compound  symmetry  system  measured  method  remark  result
HfW3Mo2N6  P-3m1  at 4 GPa  -  PBE  -  electronic DOS in a window of about ±0.4 eV centered on the Fermi energy 0.386 states/eV per atom
PbAs2O6  P-31m  -  -  HSE06  -  calculated minimum direct band gap 4.099 eV
zinc-blende aluminium phosphide  -  -  smallest direct gap 3.62 eV  GW (G₀W₀@LDA)  -  calculated minimum direct band gap 3.992 eV
MoPO5  P4/n  -  a = 6.177, c = 4.293 Å, density 4.19 g/cm³ (single crystal, X-ray density, X-ray diffraction)  PBEsol  -  lattice parameter a 6.221 Å; cell parameter along the c axis 4.192 Å; ρ 4.236 g/cc; mean NN distance 1.583 Å
tetragonal LiBiO2  P4mm  -  -  PBE+D3(BJ)  doubtful: the cell is unstable against strain in DFT  elastic modulus C11 114.9 GPa; elastic modulus C12 124.0 GPa; elastic modulus C13 13.44 GPa; elastic modulus C33 50.73 GPa; elastic modulus C44 7.62 GPa
trigonal AuNiPdSn  P3m1  -  -  PBEsol  doubtful  electronic DOS in a window of about ±0.2 eV centered on the Fermi energy 0.589 states/eV per atom
8H-zinc(II) sulfide  -  -  ZnS (phase not stated): static permittivity 8.7 (polycrystal, 298 K, DC)  PBEsol  -  static k value 9.0
indium(III) phosphide (InP)  -  +1.6% [001] uniaxial strain  unstrained InP (F-43m): volume 25.27 Å³/atom (diffraction)  PBE+D3(BJ)  -  V/N 25.7 Å³ per atom